Calculated properties

Formula, Space group, System, Theory, Remark, Result, measured
Co4GeSi3, R3, -1% uniaxial strain along [11-20], GFN1-xTB (tight binding), -, "energy relative to the unstrained cell 0.710 meV/atom; uniaxial stress, positive in tension -2.024 GPa", -
ordered W₀.₇₅Mo₀.₂₅O₂, P6̄m2, -, r2SCAN+rVV10, -, volume 11.3 Å³/atom, -
CuInPI, I2₁2₁2₁, biaxially strained by +1.5% in the (100) plane, PBEsol, -, longest distance from I to its first shell of neighbours 3.023 Å; strain normal to the (100) plane -1.949 %, -
cobalt nickel silicide (CoNi₃Si₄), R3, -, PBE, -, volume 11.3 Å³/atom, -
yttrium indium nitride (YInN₂), P2₁/m, -, HSE06@PBE, -, calculated band gap 1.46 eV, -
Li₆NBi, P6̄m2, -, PBEsol, -, density 3.666 g/cm³; mean distance to the nearest neighbour 2.255 Å; lattice constant a 4.313 Å; lattice constant c 7.439 Å; mean distance from the Bi site to its 5 nearest neighbours 2.539 Å, -
WSSe, -, "free-standing 2D crystal, uniaxially strained in-plane by +1%, normal to a shortest lattice vector", PBE0@PBE, -, ionization potential 5.94 eV, -
intermetallic Mg₂PdZn, P4/mmm, -, LDA, doubtful, mean Fermi velocity 9.730 10⁵ m/s, -
strontium cobalt tungsten sulfide (Sr₂CoWS₆), Fm3̄m, -, PET-OMat-S (machine-learned potential), without LO-TO splitting, highest zone-center phonon 427 cm-1, -
titanium molybdenum niobium sulfide (TiMo₂NbS₈), P3m1, uniaxial [11̄00] strain of -2%, optB88-vdW, -, "density of states within about 0.4 eV of the Fermi level 0.279 states/eV per atom; energy relative to the unstrained cell 3.835 meV/atom; uniaxial stress, positive in tension -3.350 GPa", -
tungsten dioxide, -, free-standing 2D crystal, PBEsol, -, electron affinity 4.96 eV, -
SiCO₄, P2₁, "+2.4% biaxial strain parallel to (010), zero out-of-plane strain", r²SCAN, -, "energy relative to the unstrained cell 5.804 meV/atom; mean in-plane stress, positive in tension 4.131 GPa", -
AlVAs₂Br₂, I4̄m2, biaxially strained by +1% in the (001) plane, PBEsol, doubtful, calculated band gap 0.00 eV, -
Mg3Co5O8, Pm, -, rigid-ion Morse (force field), not the ground state, volume 12.0 Å³/atom, -
intermetallic Ni₄AgCuSn₂, R3̄m, uniaxial [11̄00] strain of +1.6%, PBE, -, lattice constant c 21.21 Å; density 9.416 g/cm³; mean distance to the nearest neighbour 2.574 Å; shortest distance from Cu to its first shell of neighbours 2.534 Å; longest distance from Cu to its first shell of neighbours 2.626 Å; mean transverse strain -0.705 %, -
ordered Ge₀.₅Si₂.₅N₄, Pm, +1.12% [001]/[010] shear strain, GFN1-xTB (tight binding), -, electron effective mass 0.89 m_e, -
octalithium silicate, P6₃cm, -, PBE, doubtful: it includes the strain energy of another functional's geometry, formation energy -2.13 eV/atom, -
Na₂H₂SbCl, Pm, pressurized to 4 GPa, GLLB-SC, -, hole mass (harmonic mean over directions) 0.836 m_e, -
β-GaSe, P63/mmc, -, LDA, -, volume 23.6 Å³/atom, volume 24.13 Å³/atom (diffraction)
lithium aluminum nickel oxide (Li₃Al₂NiO₆), C2/m, -, PBEsol, -, largest spin moment on one atom 0.699 μB, -
Cs2AuPI6, P4/mmm, -, r²SCAN, -, formation energy -0.86 eV/atom, -
B2NAs, P3m1, on the lattice of B2NP, LDA, -, elastic constant C33 787.1 GPa; elastic constant C44 149.1 GPa, -
Ge3Si7, R3m, -, r2SCAN0, -, calculated band gap 1.75 eV, "Si0.7Ge0.3 (alloy, amorphous): optical gap 1.5 eV (film, hydrogenated (a-SiGe:H), Tauc plot)"
Li₆SiTe, Pmmm, -, PBEsol, -, formation energy -0.34 eV/atom, -